DFT results

Task: estimate the HSE06 result for InGa3N4 (R3m).
Answer: computed smallest direct gap 1.746 eV
Experiment gives InGa3N4 (alloy, P63mc) a band gap of 2.55 eV (film, 105 nm, 295 K, optical transmission).

Task: estimate the AM05 result for caesium lead bromide (Cmcm, #63) (biaxial ε_∥ = +2.4%, (010) plane).
Answer: computed smallest direct gap 2.740 eV